Al4C2MnTi3Y2 (No. 69); DFT-r2SCAN (remark: not the ground state); mean density of states in a window of roughly ±0.4 eV centred on E_F: 0.512 states/eV per atom; spin polarization P close to the Fermi level: 19.76 %; max. atomic spin moment m_s: 2.737 μB
VW2 (I4/mmm), +4.5% shear strain between [001] and [110]; r2SCAN+SOC; mean density of states in a window of roughly ±0.2 eV centred on E_F: 0.446 states/eV per atom; mean Fermi velocity ⟨v_F⟩: 6.544 10⁵ m/s; energy difference ΔE with respect to the unstrained lattice: 8.596 meV/atom; shearing stress: 4.220 GPa
MgZn3O4 (P-4m2), +3% biaxial strain in the (001) plane, other dimensions held; DFT-PBEsol; energy difference ΔE with respect to the unstrained lattice: 17.68 meV/atom; mean biaxial stress (tension positive): 7.772 GPa
Ag2F6Zr (No. 162); DFT-r2SCAN; m_e*: 0.64 mₑ
GaIn3Se6 (No. 146); DFT-r2SCAN; mean density of states in a window of roughly ±0.2 eV centred on E_F: 0.129 states/eV per atom
YPd2Al (P63/mmc), at 9 GPa; DFT-r2SCAN; lattice parameter a: 4.264 Å; length of lattice vector c: 8.874 Å; density: 7.812 g/cm3; average nearest-neighbor distance: 2.644 Å; minimum distance from Y to its nearest neighbors: 2.885 Å; maximum distance from Y to its first-shell neighbors: 2.934 Å; vs lab value: YPd2Al (P63/mmc) at ambient pressure: a = 4.339, c = 9.105 Å (single crystal, single-crystal X-ray diffraction)
Ag3C3N3S2Te (No. 8); DFT-HSE06; highest zone-center phonon frequency of the computed cell: 2271 cm⁻¹; ΔH_mix relative to AgCNS (R3m) and AgCNTe (R3m): 3.410 meV/atom
Ag6As2O6SSe (No. 146); MACE-MPA-0 (machine-learned potential); lowest zone-center optical phonon frequency (negative if imaginary): 19.36 cm⁻¹
NSnTi2 (No. 194); r2SCAN+SOC; mean atomic volume: 14.5 Å3/atom
BBaF2GaO3 (No. 176); DFT-HSE06 (remark: doubtful: it includes the strain energy of another functional's geometry); E_form: -2.92 eV/atom
YLu3Sb2Se2 (Cm); r2SCAN+SOC; mean density of states in a window of roughly ±0.2 eV centred on E_F: 0.379 states/eV per atom
AgF (No. 194); DFT-r2SCAN; lowest zone-center optical phonon frequency (negative if imaginary): 63.51 cm⁻¹
AuInZr (No. 63); PET-OMAD-S (machine-learned potential); arithmetic mean of the Voigt and Reuss shear moduli: 34.95 GPa; Young's modulus E in the Hill approximation: 94.79 GPa; energy relative to the F-43m phase: 63.02 meV/atom; Poisson's ratio (Voigt–Reuss–Hill average): 0.356; longitudinal wave velocity of the polycrystalline aggregate: 3.731 km/s; polycrystalline transverse sound velocity: 1.764 km/s
Zn6SeS5 (P-62m); PET-OMat-S+D3(BJ) (machine-learned potential); E_form: -0.56 eV/atom
Pb4GeSn3 (P2); PET-OMat-S (machine-learned potential) (remark: without LO-TO splitting); highest Γ-point phonon frequency: 178 cm⁻¹
O4SiTi (No. 119); rigid-ion Morse (force field); lowest zone-center optical phonon frequency (negative if imaginary): 249.5 cm⁻¹